AcSCl (F-43m) by DFT (r2SCAN) -> temperature derivative of the energy gap near 300 K at constant lattice parameters, from r2SCAN lattice dynamics -1.134 meV/K
Lu2SCl4 (P-1) by r2SCAN+U, at the ground state's structure -> estimated EC − E_5d(Ce³⁺) 0.77 eV
Ge3Si (P3m1) by hybrid DFT (HSE06) -> calculated Eg 0.66 eV
Li2Ca2Mg2Sn2Te7 (R-3m) by hybrid DFT (HSE06) -> calculated Eg 1.01 eV
MnCo(110) surface (Pm-3m) by RPBE -> RPBE-calculated hydrogen adsorption energy ΔE_H* -0.61 eV
plumbous oxide (PbO) (P4/n), (001) surface plane by HSE06, as a correction to r2SCAN+rVV10 -> HSE06 ionization potential 4.46 eV, HSE06 electron affinity of the most stable surface 2.40 eV
BiNbO5 (P21/c) by hybrid DFT (HSE06) -> calculated Eg 0.73 eV
PbNi3O4 (P4/nmm), ion: O, by: vacancy, directions: 1 by a search for hops corrected in HSE06 (with a learned potential, which alone relaxed some or all structures) (remark: here with no correction for the supercell's size) -> O vacancy migration barrier along the lowest-energy path (HSE06) 0.36 eV
Ti3Ni2Si3 (Cmcm) by DFT (r2SCAN) -> average volume per atom 13.5 A^3/atom
dierbium trisulfide (Er2S3) (Pnma) by DFT (r2SCAN) -> average volume per atom 20.9 A^3/atom [expt.: Er2S3 (P21/m): volume = 22.95 Å³/atom (diffraction)]
BaCu9Al2 (I41/amd) by DFT (r2SCAN) -> rigidity modulus 36 GPa, Young's modulus (Y) 96 GPa
PbIn16Se7S16(110) surface (C2) by DFT (r2SCAN) (remark: may be polar) -> specific surface energy 0.41 J m⁻²
YCu2ScS4 (P2/m) by an optimally tuned hybrid with spin-orbit coupling -> calculated Eg 2.36 eV
LaCo3Ga4(101) surface (P4/mmm) by DFT (r2SCAN) -> specific surface energy 1.32 J m⁻²
YCr4Ga8 (I4/mmm) by DFT (r2SCAN) -> formation energy per atom -0.25 eV per atom
NbBe3(10-11) surface (R-3m) by r2SCAN+rVV10 -> specific surface energy 3.17 J m⁻²